Task: estimate the r2SCAN+D3(BJ) result for C2H6Cl5SeTa (space group Cmc21) (+2.25% shear strain between [001] and [100]) (remark: doubtful: the cell may not be fully relaxed).
Answer: directionally averaged hole effective mass (harmonic mean) 4.195 m_0, E_strained − E_unstrained 0.046 meV atom⁻¹ and shear stress 0.066 GPa

Q: What does DFT-HSE06 give for Hf3NiN (space group Cmcm, orthorhombic)?
A: The DOS within ~0.2 eV of E_F is 0.330 states/eV per atom.

Q: What does rVV10 give for C10H2Cl2O2S2 (space group P2_1/c, monoclinic) (at a pressure of 2 GPa)?
A: The volume per atom is 13 Å^3/atom.
Experiment gives C10H2Cl2O2S2 (P21/c) at ambient pressure a volume of 14.55 Å³/atom (100 K, diffraction).

Q: What does DFT-HSE06 give for Y2MnZrS6 (space group R3, rhombohedral) ((10-10) in-plane biaxial strain of -1.6%)?
A: The maximum local spin moment is 4.496 μ_B, the E_strained − E_unstrained is 3.729 meV atom⁻¹ and the mean in-plane stress (negative in compression) is -1.562 GPa.

Task: estimate the DFT-HSE06 result for GaNbO4 (space group C2/m, monoclinic).
Answer: smallest first-neighbour distance of oxygen 1.783 angstrom and longest O–neighbour distance in the first coordination sphere 2.173 angstrom

Q: What does PET-OMat-S+D3(BJ) (machine-learned potential) give for Cs5AgAs2 (space group R-3m, rhombohedral)?
A: The volume per atom is 40 Å^3/atom.

Task: estimate the DFT-r2SCAN result for ordered HgS0.5Se0.5 (space group Pmmn, orthorhombic).
Answer: volume per atom 22 Å^3/atom

Task: estimate the MACE-MPA-0 (machine-learned potential) result for InNi5 (space group P-62m, hexagonal) (remark: without LO-TO splitting).
Answer: maximum zone-center phonon frequency (no LO-TO splitting) 251 cm^-1